Computed values

Task: estimate the r2SCAN result for S₂₀V₁₁ (C2/m, no. 12).
Answer: average surface energy of the equilibrium crystal shape 0.16 J m-2, percentage of total facet area from the dominant form in the equilibrium morphology 58 %, Wulff shape flatness 2.29, crystal elongation from the Wulff construction 1.51, sphericity of the Wulff shape 0.74 and formation energy of a 5 nm nanoparticle -1.031 eV/atom

Q: What does r²SCAN+rVV10 give for NiS₆Ta₂ (P3̄1m, no. 162)?
A: The magnetic moment per atom is 0.00 μB/atom.

Q: What does r²SCAN+U give for Al₇Cr₇HgO₄₈Sb₈Ta (C2, no. 5)?
A: The crystal density is 6.00 g/cm^3 and the energy relative to competing phases is 54 meV per atom.

Task: estimate the r²SCAN+rVV10 result for a neutral vacancy on the selenium sublattice in AsCa₃LaSe₃ (I4̄3m, no. 217).
Answer: vacancy-induced change in total magnetic moment 0.98 Bohr magnetons

Task: estimate the r2SCAN result for the (11-20) surface of ScAl9N10 (P3m1).
Answer: ionization potential 5.33 eV

Task: estimate the r²SCAN+rVV10 result for In3SbSe3 (Pm).
Answer: magnetic moment per atom 0.00 μB/atom

Task: estimate the r²SCAN+rVV10 result for O₂₁Y₁₀ (P1̄, no. 2).
Answer: heat of formation -3.17 eV/atom

Task: estimate the HSE06 result for Ni₃Sb₄Th₃ (I4̄3d, no. 220).
Answer: calculated direct gap Eg^dir 1.19 eV and bandgap calculated with spin–orbit coupling (SOC) 0.90 eV

Q: What does RPBE give for the (110) surface of Cs4Pr6OsI13 (C2/m) (remark: relaxed again to a b axis 6% longer than its try's)?
A: The RPBE-calculated nitrogen adsorption energy ΔE_N* is -1.08 eV.

Q: What does PBEsol give for Y3Al (Pm-3m)?
A: The volume per atom is 26.2 Å3/atom.

Task: estimate the r2SCAN result for GeMoW₂ (P4/nmm, no. 129).
Answer: volume per atom 15.5 Å3/atom

Q: What does r2SCAN give for Fe₄P₁₂U (Im3̄, no. 204)?
A: The crystal density is 5.95 g/cm^3, the energy relative to competing phases is -38 meV per atom and the cohesive energy (E_coh) is 4.36 eV/atom.

Task: estimate the r2SCAN result for the (112) surface plane of AlFe₂RuSc₂ (Cmcm, no. 63).
Answer: surface energy 1.93 J m-2

Q: What does r2SCAN give for Cl₂F₂Ti (I4₁/a, no. 88)?
A: The volume per atom is 22.4 Å3/atom.

Q: What does r²SCAN+rVV10 give for Cu₃FeS₄ (I4̄2m, no. 121)?
A: The largest atomic magnetic moment is 3.24 Bohr magnetons, the μ_0M_s is 0.25 T, the magnitude of the spin polarization at the Fermi level is 79 % and the lowest energy among non-FM spin configurations, referenced to FM is 113 meV per magnetic atom.

Task: estimate the G0W0 from r²SCAN (with r²SCAN's spin-orbit coupling added) result for In3AsSe6 (P-1).
Answer: calculated lowest direct energy gap at the G0W0 level including spin–orbit interaction 2.06 eV and calculated G₀W₀+SOC gap difference Eg(direct) − Eg(fundamental) 0.52 eV

Q: What does an optimally tuned hybrid with spin-orbit coupling give for Au₃Hf₂NaO₆ (C2/m, no. 12)?
A: The calculated Eg is 3.40 eV.

Q: What does PBEsol give for the (112) surface plane of Ca₂NiSi₃ (Fddd, no. 70) (spin-unpolarized)?
A: The work function Φ is 3.81 eV.

Q: What does r²SCAN+U give for Al₂CeLaO₆ (R32, no. 155) (remark: the magnetic order is undecided)?
A: The largest atomic magnetic moment is 0.95 Bohr magnetons, the μ_0M_s is 0.11 T and the lowest energy among non-FM spin configurations, referenced to FM is 0.0 meV per magnetic atom.

Q: What does r²SCAN+U give for inverse trirutile Cr₂O₆W (P4₂/mnm, no. 136) (face: (1 0 0))?
A: The O₂ evolution overvoltage is 0.81 V, the ΔG_O* − ΔG_OH* is 1.27 eV and the Gibbs free energy of OH adsorption is 0.29 eV.

Q: What does HSE06+D3 give for Mo₁₇S₃₆Si (P6̄m2, no. 187)?
A: The crystal density is 5.18 g/cm^3 and the energy relative to competing phases is 70 meV per atom.

Q: What does r²SCAN+rVV10 give for ReTe₃ (Im3̄, no. 204)?
A: The shear modulus G is 45 GPa and the Young's modulus is 116 GPa.

Task: estimate the BEEF-vdW, on RPBE's structures result for the (101̄7) surface plane of C₃ScTa₂ (R3m, no. 160).
Answer: adsorption energy ΔE_H calculated with the BEEF-vdW functional -0.65 eV

Q: What does r²SCANh give for Ag7Cu8InAl16S32 (Cm)?
A: The calculated Eg is 1.70 eV.

Q: What does HSE06+D3 give for BeMgTe₂ (I4̄2d, no. 122)?
A: The calculated Eg is 2.69 eV.

Task: estimate the r2SCAN result for ReOs3Ir3 (P63/m).
Answer: crystal density 22.37 g/cm^3, energy relative to competing phases 11 meV per atom, cohesive energy (E_coh) 7.71 eV/atom and N(EF) 0.70 per eV per atom

Q: What does r²SCAN+rVV10 give for AlCsSb₄Sn₂Ti₉ (P6̄m2, no. 187)?
A: The volume per atom is 23.3 Å3/atom.

In experiments on MgN2Sn (alloy, Fm-3m), the band gap is 2.3 eV.
Q: What does HSE06 give for MgN₂Sn (I4₁/amd, no. 141)?
A: The calculated direct gap Eg^dir is 3.15 eV and the bandgap calculated with spin–orbit coupling (SOC) is 2.89 eV.

Task: estimate the HSEsol result for Ba₂MgS₃ (Pnma, no. 62).
Answer: heat of formation -2.10 eV/atom

Q: What does r²SCAN+U give for Mg₁₃Mn₁₇O₄₈ (P1̄, no. 2)?
A: The volume per atom is 10.2 Å3/atom.

Q: What does r²SCAN with the RPA's correction give for a neutral vacancy on the oxygen sublattice in O₁₂Sc₆Te (R3̄, no. 148)?
A: The RPA-corrected oxygen vacancy formation energy is 3.50 eV.

Task: estimate the evGW0 result for AuBi₁₂O₂₈Ta₃ (P1, no. 1).
Answer: calculated Eg 2.20 eV